Computed values

crystal, symmetry, case, theory, result, measured
cubic strontium fluoride, Fm3̄m, -0.75% (001) biaxial strain, DFT-LDA, computed minimum direct energy gap 7.108 eV, -
monoclinic zirconium dioxide, -, -2% (001) biaxial strain, GGA-PBEsol, computed band gap 3.72 eV, unstrained ZrO2 (P21/c): band gap 5.5 eV